* Ca2AlNbO6 [Fm-3m]: revTPSS (remark: doubtful) hole mass (harmonic mean over directions) 1.135 m_e
* MnCo2Al [Fm-3m], +0.75% biaxial strain in the (001) plane: LDA density of states within about 0.2 eV of the Fermi level 0.547 states/eV per atom, mean Fermi velocity 1.478 10⁵ m/s, spin polarisation near the Fermi level 87.08 %, largest spin moment on one atom 2.474 μB, magnetocrystalline anisotropy (positive for an easy axis) -0.018 meV/atom, magnetocrystalline anisotropy per volume (positive for an easy axis) -0.253 MJ/m³
* BaSrSe2O8 [P-3m1]: SevenNet-0 (machine-learned potential) (remark: without LO-TO splitting) highest zone-center phonon 866 cm⁻¹
* TiSe [Pnma]: LAK reflectance at 589 nm 47.20 %, refractive index at 589 nm 2.931, extinction coefficient at 589 nm 2.599, refractive index at 193 nm 2.169, extinction coefficient at 193 nm 2.080
* InAl3P3As [P3m1], lattice fixed to that of GaAl3P3As: HSE mean distance to the nearest neighbour 2.358 Å, mean distance from the In site to its 4 nearest neighbours 2.461 Å
* Ca2AuCu4As3 [P-4m2], -1.2% (001) biaxial strain: PET-OMAD-S (machine-learned potential) volume 17 Å³ per atom
* VIrCoNi [Pmmm]: GGA-PBEsol formation energy -0.3 eV per atom
* NbNi2 [I4/mmm]: RPA@r2SCAN formation energy -0.2 eV per atom
* MnPd3 [P63/mmc]: PET-OMat-S (machine-learned potential) volume 15 Å³ per atom; vs expt.: MnPd3 (I4/mmm): volume = 14.83 Å³/atom (diffraction)
* V4Fe5Al [P4/mmm]: r²SCAN (remark: doubtful: the cells may be in different spin or electronic states, so their differences needn't come from the stated change) volume 12 Å³ per atom
* half-Heusler TiCoAs [F-43m]: GGA-PBEsol lowest optical phonon at the zone centre (negative if imaginary) 258.1 cm⁻¹, mean electronic relative permittivity 18.97, long-wavelength refractive index (mean over directions) 4.356, birefringence (extraordinary less ordinary index) 0.000
* TaW2 [Fd-3m]: rMS-RPBEl calculated band gap 0.0 eV
* AlNi [C2/m], -1.5% biaxial strain in the (001) plane: r²SCAN density of states within about 0.2 eV of the Fermi level 0.359 states/eV per atom, energy relative to the unstrained cell 5.932 meV/atom, mean in-plane stress, positive in tension -4.927 GPa
* Sr2MgPd4Sb3 [P-4m2], +2.4% (100) biaxial strain: r²SCAN (remark: doubtful) energy relative to the unstrained cell 11.58 meV/atom
* V3Al [P4/mmm]: N12 volume 13 Å³ per atom
* V6GaPt [Pm-3]: MVS density of states within about 0.2 eV of the Fermi level 1.191 states/eV per atom